{"formula": "vacancy-ordered double perovskite cesium platinum iodide", "case": "(001) in-plane biaxial strain of -2.4%", "xc": "HSE06@PBE", "calculated band gap [eV]": 1.06, "observed": "unstrained Cs2PtI6 (Fm-3m): optical gap 1.3 eV (powder, UV-vis-NIR with integrating sphere)"}
{"formula": "hexagonal NiRu5", "sg": "P-6m2", "case": "constrained to the Ru5Pt lattice", "xc": "GGA-PBE", "calculated band gap [eV]": 0.00}
{"formula": "orthorhombic SbNbF8", "sg": "Cmmm", "xc": "GGA-PBE", "calculated band gap [eV]": 1.92}
{"formula": "BaPbTi2O6", "sg": "Pmm2", "xc": "GW (G0W0 from PBE)", "calculated band gap [eV]": 3.71}
{"formula": "rhombohedral ordered Ga0.8In0.2N", "sg": "R-3m", "xc": "PBE+D3", "calculated band gap [eV]": 0.48, "observed": "Ga0.8In0.2N (alloy, P63mc): band gap 2.58 eV (film, 51 nm, band-edge photoluminescence peak)"}
{"formula": "Mo2WS6", "case": "2D slab, strained +2.4% along both in-plane axes", "xc": "HSE06@PBE", "calculated band gap [eV]": 1.94}
{"formula": "MoFeSn", "sg": "P63/mmc", "case": "-3% biaxial strain in the (0001) plane", "xc": "GGA-PBE", "calculated band gap [eV]": 0.00}
{"formula": "cubic ZrO2", "sg": "Fm-3m", "xc": "GW (G0W0 from PBE)", "calculated band gap [eV]": 4.84, "observed": "band gap 5.8 eV (cubic fluorite, indirect)"}
{"formula": "monoclinic ordered SnSe1.25S0.75", "sg": "Cm", "case": "uniaxial [100] strain of -1%", "xc": "HSE06@PBE", "calculated band gap [eV]": 1.05}
{"formula": "tetragonal InHF2", "sg": "P4/mmm", "case": "(001) in-plane biaxial strain of -2.4%", "xc": "GGA-PBE", "calculated band gap [eV]": 1.28}
{"formula": "rhombohedral MoAlC2", "sg": "R-3m", "case": "pressurized to 9 GPa", "xc": "SCAN", "calculated band gap [eV]": 0.00}
{"formula": "rhombohedral ordered In0.5Al0.5P", "sg": "R3m", "case": "(0001) in-plane biaxial strain of +2%", "xc": "vdW-DF-cx", "calculated band gap [eV]": 1.20, "observed": "In0.5Al0.5P (zincblende random alloy, F-43m): smallest direct gap 2.6 eV (film, low-temperature optical absorption)"}
{"formula": "trigonal NbSi4C5", "sg": "P3m1", "xc": "r²SCAN", "calculated band gap [eV]": 0.00}
{"formula": "cubic ordered Cd0.5Zn0.5In2O4", "sg": "F-43m", "xc": "HSE06@PBE", "calculated band gap [eV]": 2.58}
{"formula": "cubic YO (yttrium monoxide)", "sg": "F-43m", "case": "(110) in-plane biaxial strain of -2%", "xc": "GGA-PBEsol", "calculated band gap [eV]": 0.00}
{"formula": "tetragonal hafnium oxide", "case": "uniaxial [001] strain of +2.4%", "xc": "HSE06@PBE", "calculated band gap [eV]": 6.46, "observed": "unstrained HfO2 (monoclinic, P21/c): band gap 5.7 eV"}